crystal  symmetry  case  experiment  functional  remark  result
Zr₄PSe₅  C2/m, monoclinic  +0.8% biaxial strain in the (001) plane  -  r²SCAN  -  D(E) averaged from about 0.2 eV below to about 0.2 eV above EF 0.332 states/eV per atom; strain-induced change in total energy 1.518 meV/atom; average in-plane stress (tensile positive) 1.263 GPa
MnPd2Ga  Fm-3m  -  -  GGA-PBEsol  -  D(E) averaged from about 0.2 eV below to about 0.2 eV above EF 0.487 states/eV per atom; average band velocity magnitude at EF 6.430 10⁵ m/s; spin polarisation near the Fermi level -20.70 %; highest spin moment of any atom 3.751 Bohr magnetons
Hf3IrPdIn3  P-6  -  -  BEEF-vdW  -  D(E) averaged from about 0.2 eV below to about 0.2 eV above EF 0.418 states/eV per atom
Bi₂BaSe₆  P3̄1m, trigonal  -  -  SCAN  doubtful  D(E) averaged from about 0.2 eV below to about 0.2 eV above EF 0.341 states/eV per atom
Al₂Co₂PtFeTi₂  P4̄m2, tetragonal  -  -  WC  -  D(E) averaged from about 0.2 eV below to about 0.2 eV above EF 0.496 states/eV per atom; spin polarisation near the Fermi level 34.53 %; highest spin moment of any atom 0.832 Bohr magnetons
Al₂AgS₄  P4̄2m, tetragonal  -  -  BLYP  -  D(E) averaged from about 0.2 eV below to about 0.2 eV above EF 0.702 states/eV per atom
Ag₅Ni  Cmmm, orthorhombic  -  -  AM05  -  D(E) averaged from about 0.2 eV below to about 0.2 eV above EF 0.375 states/eV per atom
Al₅Ni₃Pt₂  P2/m, monoclinic  +1.2% uniaxial strain along [001]  -  r²SCAN  -  D(E) averaged from about 0.2 eV below to about 0.2 eV above EF 0.339 states/eV per atom; strain-induced change in total energy 0.787 meV/atom; σ (uniaxial, tension positive) 1.532 GPa
cubic Sn₃Y  -  -  -  PBEsol+U  -  D(E) averaged from about 0.2 eV below to about 0.2 eV above EF 0.552 states/eV per atom; average band velocity magnitude at EF 7.346 10⁵ m/s
Ga₅InAg  P4/mmm, tetragonal  -  -  r²SCAN  -  D(E) averaged from about 0.2 eV below to about 0.2 eV above EF 0.371 states/eV per atom
BiRuNaSbO₆  R3, rhombohedral  -1.2% biaxial strain in the (0001) plane  -  optPBE-vdW  -  D(E) averaged from about 0.2 eV below to about 0.2 eV above EF 0.480 states/eV per atom; spin polarisation near the Fermi level -98.43 %; highest spin moment of any atom 0.781 Bohr magnetons
BiCuAg  I4/mmm, tetragonal  +2.4% uniaxial strain along [100]  -  LDA  -  D(E) averaged from about 0.2 eV below to about 0.2 eV above EF 0.439 states/eV per atom; strain-induced change in total energy 2.417 meV/atom; σ (uniaxial, tension positive) 1.797 GPa
In₅RuY  P4/mmm, tetragonal  -  -  LDA  -  D(E) averaged from about 0.2 eV below to about 0.2 eV above EF 0.405 states/eV per atom
SnVMoS6  P3m1  at 2 GPa  -  WC  -  D(E) averaged from about 0.2 eV below to about 0.2 eV above EF 0.310 states/eV per atom; spin polarisation near the Fermi level 37.66 %; highest spin moment of any atom 1.034 Bohr magnetons
Nb₂TaS₃Se₃  P3m1, trigonal  -  -  r²SCAN+SOC  -  D(E) averaged from about 0.2 eV below to about 0.2 eV above EF 0.606 states/eV per atom
D022 niobium trialuminide  -  -  -  HSE  -  D(E) averaged from about 0.2 eV below to about 0.2 eV above EF 0.118 states/eV per atom
Ni₄ReY  F4̄3m, cubic  -  -  r²SCAN  -  D(E) averaged from about 0.2 eV below to about 0.2 eV above EF 0.771 states/eV per atom; spin polarisation near the Fermi level -67.98 %; highest spin moment of any atom 1.961 Bohr magnetons
SnCuNi₂  Ama2, orthorhombic  at 4 GPa  -  r²SCAN+SOC  -  D(E) averaged from about 0.2 eV below to about 0.2 eV above EF 0.549 states/eV per atom
phi-In₂Ag  I4/mcm, tetragonal  +1.5% uniaxial strain along [110]  -  HSEsol  -  D(E) averaged from about 0.2 eV below to about 0.2 eV above EF 0.302 states/eV per atom
WUN₄  P4/mmm, tetragonal  +1.5% biaxial strain in the (001) plane  -  LDA+SOC  -  D(E) averaged from about 0.2 eV below to about 0.2 eV above EF 0.513 states/eV per atom
AlCo₂Nb  Fm3̄m, cubic  on the lattice of NbIr2Al  unstrained AlCo2Nb (Fm-3m): ordered moment 0.67 μB (for Co)  SCAN  -  D(E) averaged from about 0.2 eV below to about 0.2 eV above EF 0.454 states/eV per atom; average band velocity magnitude at EF 3.376 10⁵ m/s; spin polarisation near the Fermi level -23.07 %; highest spin moment of any atom 1.433 Bohr magnetons
Ta3Os  Pm-3n  +1.5% uniaxial strain along [110], other dimensions held  -  HSE  -  D(E) averaged from about 0.2 eV below to about 0.2 eV above EF 0.455 states/eV per atom
Sc₂SiSe  R3̄m, rhombohedral  -  -  GGA-PBEsol  -  D(E) averaged from about 0.2 eV below to about 0.2 eV above EF 0.282 states/eV per atom; average band velocity magnitude at EF 4.766 10⁵ m/s
Sn₃S₂Se₂Te₂  P3m1, trigonal  on the lattice of Pt3S2Se2Te2  -  rev-vdW-DF2  -  D(E) averaged from about 0.2 eV below to about 0.2 eV above EF 0.351 states/eV per atom